Y2IrGa2 [C2/m]; DFT (r2SCAN); E_form -0.86 eV/atom
trigonal PrPmO2S [P3m1]; r2SCAN shifted to the HSE06 gap (remark: 4f levels left out); threshold energy for direct absorption of 1 per micrometer 4.75 eV; calculated E_onset − Eg 0.81 eV; threshold energy for direct absorption of 10 per micrometer 5.10 eV; direct-transition absorption coefficient α(589 nm) 0.00 per μm; ideal solar cell efficiency η (thickness L = 0.5 μm, direct absorption) 0.0 %
monoclinic Y2C2Se [C2/c]; DFT (r2SCAN); Y 4d partial density of states at the Fermi level per eV per Y atom 0.34; C 2p partial density of states at the Fermi level per eV per C atom 0.23; Se 4p partial density of states at the Fermi level per eV per Se atom 0.079
orthorhombic vanadium dioxide (VO2) [Pbca]; r2SCAN+U; hydrostatic pressure coefficient of the energy gap -17.5 meV/GPa; calculated change in band gap per unit volumetric strain 3.74 eV; calculated V(∂Eg^dir/∂V) 3.74 eV; logarithmic volume derivative of the magnetic moment 0.62; bulk modulus B 214 GPa; vs experiment: VO2 (monoclinic M1, P21/c): bulk modulus = 194 GPa (single crystal, 300 K, single-crystal XRD equation of state)
triclinic (N2H5)2(C2N8) [P-1]; r2SCAN+rVV10; hole mass 2° off the a-axis 1.1 m_e; hole eff. mass (10° from ab-plane normal) 9.6 m_e; effective mass of holes at 9° to the ac-plane normal 12 m_e
orthorhombic La2Au3Al5 [Ibam]; DFT (r2SCAN); number of electrons in occupied 3p states per Al atom 2.3; centre of gravity of the occupied Al 3p states with respect to the Fermi energy -2.98 eV
tetragonal Sr2MnPaO6 [I4/mmm]; r2SCAN+U shifted to the HSE06 gap; threshold energy for direct absorption of 1 per micrometer 3.16 eV; calculated E_onset − Eg 0.23 eV; threshold energy for direct absorption of 10 per micrometer 4.81 eV; direct-transition absorption coefficient α(589 nm) 0.00 per μm; ideal solar cell efficiency η (thickness L = 0.5 μm, direct absorption) 2.3 %
Hf4SiC2Sb [P-6m2]; DFT (r2SCAN) (remark: metallic, and in good metals electrons carry most of the heat); B/G 1.97; longitudinal sound velocity 4.89 km/s; transverse acoustic velocity 2.69 km/s; Debye velocity 3.00 km/s; characteristic Debye temperature Θ 352 K; amorphous limit of the lattice thermal conductivity 0.89 W m⁻¹ K⁻¹
tetragonal La2IrPt3Si4 [P-4m2]; DFT (r2SCAN); ε2 at 3 eV excluding the intraband (Drude) term 14; ε2 at 5 eV excluding the intraband (Drude) term 9.7
Cu5Sn [F-43m], 119Sn Mössbauer spectrum; DFT (r2SCAN); Sn IS vs. CaSnO3 or SnO2 1.67 mm/s; Sn Mössbauer ΔEQ 0.00 mm/s
orthorhombic FrScF4 [Cmcm]; hybrid DFT (HSE06); calculated energy gap 8.24 eV
monoclinic C6H13CdNO9 [P21]; r2SCAN+rVV10; average Bader volume per N atom 16.3 Å3; average Bader volume per H atom 3.4 Å3; average Bader volume per Cd atom 13.7 Å3; average Bader volume per C atom 6.2 Å3; average Bader volume per O atom 16.3 Å3